DFT results

Formula & Symmetry & Case & Theory & Result & lab value \\
\hline
YPt₂B₂C & I4/mmm & under uniaxial strain of -1% in the [001] direction & PET-OMat-S (machine-learned potential) & volume per atom 12.9 A^3/atom & - \\
high tridymite (SiO₂) & - & [1-100], [0001] shear strain component = +1.2% & hybrid DFT (HSE06) & theoretical minimum vertical band gap 7.185 eV; strain energy per atom 0.375 meV atom⁻¹; σ_shear 0.592 GPa & unstrained SiO2 (P42/mnm): optical gap = 8.75 eV (single crystal, 290 K, optical absorption threshold) \\
Ca₃Ag₄In₂ & C2/m & under uniaxial strain of -2.4% in the [100] direction & DFT (r2SCAN) & volume per atom 24.4 A^3/atom & - \\
MgAg5P & P4/mmm & - & SevenNet-l3i5 (machine-learned potential) & arithmetic mean of the Voigt and Reuss shear moduli 18.86 GPa; aggregate Young's modulus Y (VRH) 52.42 GPa; C11 104.1 GPa; C12 61.55 GPa; C13 69.49 GPa; C33 103.3 GPa & - \\